DFT results

Formula	Symmetry	System	expt.	Method	Result
NaSnN	P63mc	-	a = 3.331, c = 10.892 Å (220 K, diffraction)	PBEsol	cell length a 3.321 Å; lattice parameter c 10.88 Å; mass density 4.975 g/cm^3; average nearest-neighbor distance 2.295 Å; minimum distance from N to its nearest neighbors 2.199 Å; first-shell N bond distance (max.) 2.199 Å
ordered Hf0.5Ti0.5O2	C2/m, #12	+1.2% (001) biaxial strain	unstrained Hf0.5Ti0.5O2 (Pbcn): density 7.21 g/cm³	PBEsol	cell length a 10.88 Å; b-axis lattice constant 3.924 Å; lattice parameter c 7.695 Å; mass density 6.326 g/cm^3; average nearest-neighbor distance 1.964 Å; minimum distance from Hf to its nearest neighbors 2.029 Å